First-principles data

r2SCAN run on CaBeC (P-6m2) finished: formation energy per atom = 0.0 eV per atom
r2SCAN+rVV10 run on orthorhombic distrontium silicide finished: formation energy per atom = -0.5 eV per atom [experiment: formation enthalpy -119.1 kJ/mol (powder, 298 K, Knudsen effusion mass spectrometry and weight loss)]
r2SCAN run on LaTcSi3 (I4mm) finished: formation energy per atom = -0.5 eV per atom
r2SCAN run on BaZn2Bi2 (I4/mmm) finished: formation energy per atom = -0.5 eV per atom